At the GFN1-xTB (tight binding) level, rock salt silver bromide (Fm3̄m, No. 225) (-1% biaxial strain in the (111) plane) (remark: doubtful) shows a harmonic mean of the directional hole effective masses of 0.684 m0. In experiments on unstrained AgBr (Fm-3m), the hole mass is 0.79 m_e (single crystal, polaron mass; one of two values from band anisotropy, cyclotron resonance).
At the PBEsol level, LuLaCO (R3m, No. 160) (+3% uniaxial strain along [0001], other dimensions held) (remark: doubtful: the gap is so narrow that the bands may be inverted) shows a harmonic mean of the directional hole effective masses of 0.693 m0.
At the rev-vdW-DF2 level, Sc₂Ge₂Te₅ (P3̄m1, No. 164) shows a harmonic mean of the directional hole effective masses of 0.641 m0.
At the PBE level, TiSiO4 (Cmmm) shows a harmonic mean of the directional hole effective masses of 1.880 m0, a polycrystalline shear modulus in the Voigt-Reuss-Hill approximation of 144.5 GPa, a Young's modulus (Voigt–Reuss–Hill average) of 360.0 GPa, a polycrystalline Poisson's ratio ν (Hill average) of 0.245 and a v_L (polycrystal) of 10.18 km/s.
At the LDA level, In4Se3S (Pm) (remark: doubtful: the gap is so narrow that the bands may be inverted) shows a harmonic mean of the directional hole effective masses of 0.091 m0.
According to PBE+D3(BJ), ordered Mo₀.₅W₀.₅SSe (P6̄m2, No. 187) (-0.75% biaxial strain in the (0001) plane) has a harmonic mean of the directional hole effective masses of 0.796 m0, a strain energy per atom of 1.833 meV per atom and an average in-plane stress (tensile positive) of -2.010 GPa.
According to LDA, InAlSc₄N₆ (Pm, No. 6) has a harmonic mean of the directional hole effective masses of 0.618 m0.
At the PBEsol level, AgNa₂TlO₂ (I4mm, No. 107) shows a harmonic mean of the directional hole effective masses of 0.579 m0, a polycrystalline shear modulus in the Voigt-Reuss-Hill approximation of 10.48 GPa, a Young's modulus (Voigt–Reuss–Hill average) of 28.89 GPa, a stiffness matrix element C11 of 79.57 GPa and a stiffness matrix element C12 of 16.73 GPa.
According to PBE, LaLuAl2O6 (I-42m) (at 3 GPa) has a harmonic mean of the directional hole effective masses of 1.094 m0.
At the PBEsol level, ordered SrHf₀.₅Ti₀.₅O₃ (P4/mmm, No. 123) (-1% biaxial strain in the (100) plane) shows a harmonic mean of the directional hole effective masses of 1.227 m0, a strain energy per atom of 3.118 meV per atom and an average in-plane stress (tensile positive) of -3.719 GPa.
At the PBE level, alpha-cesium lead bromide (-1.2% uniaxial strain along [110]) shows a harmonic mean of the directional hole effective masses of 0.180 m0, a strain energy per atom of 0.285 meV per atom and a tension-positive uniaxial stress of -0.174 GPa. Experimentally, unstrained CsPbBr3 (Pnma) has a hole mass of 0.24 m_e (single crystal, angle-resolved photoelectron spectroscopy).
According to PBEsol, K2NaGaP2 (Ibam) (remark: doubtful) has a harmonic mean of the directional hole effective masses of 0.488 m0.
According to PBE, TiO₂ (titanium dioxide) (Fm3̄m, No. 225) (on the lattice of ZrO2) has a harmonic mean of the directional hole effective masses of 0.577 m0. As measured, unstrained TiO2 (anatase, I41/amd) has a hole mass of 0.8 m_e (298 K).
At the GLLB-SC level, ordered GeS₀.₁₂₅Se₀.₃₇₅Te₀.₅ (Pm, No. 6) (+2.4% uniaxial strain along [010]) shows a harmonic mean of the directional hole effective masses of 0.265 m0.
At the PBEsol level, ordered Sn₀.₅Ge₀.₅ZrO₄ (P4̄m2, No. 115) (remark: doubtful) shows a harmonic mean of the directional hole effective masses of 1.521 m0.
According to PBE+D3(BJ), ordered K₀.₅Li₀.₅HS (P4̄m2, No. 115) (at 8 GPa) has a harmonic mean of the directional hole effective masses of 1.648 m0.
At the revPBE level, PtMgSr₃O₆ (R3̄c, No. 167) (-1.6% uniaxial strain along [1-100]) (remark: doubtful: the differences between the cells may be largely numerical noise or rounding) shows a harmonic mean of the directional hole effective masses of 1.728 m0.
At the MS2 level, ZrGeO₄ (zirconium germanate) (Cmmm, No. 65) shows a harmonic mean of the directional hole effective masses of 1.742 m0.
According to SCAN, Sr₂AlTaO₆ (strontium aluminum tantalate) (P4/mmm, No. 123) (+1.5% biaxial strain in the (001) plane, other dimensions held) has a harmonic mean of the directional hole effective masses of 1.289 m0.
At the PBE+D3(BJ) level, Cu₂O (cuprous oxide) (Pn3̄m, No. 224) (+3% shear strain between [001] and [110]) (remark: doubtful) shows a harmonic mean of the directional hole effective masses of 0.478 m0. Experiment gives unstrained Cu2O (Pn-3m) a hole mass of 0.7 m_e.
According to RPBE, ordered In₀.₅Ga₀.₅N (Cm, No. 8) (-1.5% uniaxial strain along [100]) has a harmonic mean of the directional hole effective masses of 0.154 m0.
At the GLLB-SC level, NaBiTi₂O₆ (sodium bismuth titanate) (R3, No. 146) (at 4 GPa) shows a harmonic mean of the directional hole effective masses of 1.895 m0.
At the rSCAN level, NbVAg₂O₆ (Fm3̄m, No. 225) shows a harmonic mean of the directional hole effective masses of 1.650 m0.
At the PBE level, α-gallium phosphate (P3₁21, No. 152) (+1.2% biaxial strain in the (0001) plane) (remark: doubtful) shows a harmonic mean of the directional hole effective masses of 5.865 m0.
At the PBE level, MgBa₂B₆O₁₂ (R3̄, No. 148) (at 3 GPa) shows a harmonic mean of the directional hole effective masses of 2.734 m0.
At the PBE level, RbLiSO4 (P63) (remark: doubtful) shows a harmonic mean of the directional hole effective masses of 3.690 m0.
At the GFN1-xTB (tight binding) level, GeSi₂N₄ (R3m, No. 160) (+2.4% uniaxial strain along [1-100]) (remark: doubtful) shows a harmonic mean of the directional hole effective masses of 2.963 m0.
At the r2SCAN level, ordered Hg₀.₂₅Zn₀.₇₅S (P3m1, No. 156) (+1.5% biaxial strain in the (0001) plane) shows a harmonic mean of the directional hole effective masses of 0.454 m0.
According to LAK, ordered HfSnS₃.₅Te₀.₅ (Cm, No. 8) (remark: doubtful) has a harmonic mean of the directional hole effective masses of 0.507 m0.
According to SCAN, ordered Sn₀.₅Si₀.₅O₂ (F4̄3m, No. 216) (remark: doubtful) has a harmonic mean of the directional hole effective masses of 2.566 m0.
At the PBE level, orthorhombic magnesium silicon nitride shows a harmonic mean of the directional hole effective masses of 1.450 m0.
At the PBE level, Be10ZnCdO12 (P1) (remark: doubtful) shows a harmonic mean of the directional hole effective masses of 1.753 m0.